| Compound | Symmetry | Case | Functional | Remark | Largest single-site spin moment (m$_{max}$) [Bohr magnetons] | Strain energy per atom [meV atom⁻¹] | Average in-plane stress (σ$_{xx}$ + σ$_{yy}$)/2 (tensile > 0) [GPa] | observed |
|---|---|---|---|---|---|---|---|---|
| GeCu2O4 | Fddd | -1% biaxial strain in the (110) plane | DFT-PBEsol | doubtful: it relaxed to a cell whose proportions differ from the given one's by over 8% | 0.567 | 0.986 | -1.441 | unstrained GeCu2O4 (I41/amd): ordered moment = 0.89 μB (for Cu, 2 K, neutron powder diffraction) |